Calculated properties

## La2PtO4 (I4/mmm)
MACE-MPA-0 (machine-learned potential) results
cell volume per atom: 15.3 Å^3/atom

## Ti2Sn (P63/mmc), at 7.5 GPa
PET-OMat-S (machine-learned potential) results
cell volume per atom: 17.3 Å^3/atom
lab value: Ti2Sn (P63/mmc) at ambient pressure: volume 17.81 Å³/atom (diffraction)